We ran HSE06 on BaSrCrTaO6 (space group F-43m, no. 216) (at 2 gigapascals) (remark: not the ground state) and found that its calculated band gap is 3.72 eV.

We ran HSE06 on Ta (space group Im-3m) (+2.4% uniaxial strain along [111]) and found that its calculated band gap is 0.00 eV. Experiment gives unstrained Ta (Im-3m) a band gap of 0 eV (a metal, no gap).

We ran HSE06 on Cs4RbCuO2Te (space group P4/mmm, no. 123) (sheared by +1.12% between the [110] and [001] axes) and found that its calculated band gap is 1.96 eV.

We ran HSEsol on Mn2Ni3Cu (space group P4/mmm, no. 123) (remark: doubtful: it relaxed to a cell whose proportions differ from the given one's by over 8%) and found that its calculated band gap is 0.00 eV.

We ran OFR2 on Sn3Ge2Si (space group P3m1, no. 156) and found that its calculated band gap is 0.00 eV.

When InGaY4N6 (space group Cm) is calculated with HSE06, the calculated band gap is 2.06 eV.

We ran HSE06 on Sr4SbTe2Cl (space group I4/mmm, no. 139) and found that its calculated band gap is 1.79 eV.

When InAl2B2As5 (space group R3m, no. 160) (sheared by +2.25% between the [11-20] and [0001] axes) is calculated with SCAN+rVV10, the calculated band gap is 0.00 eV.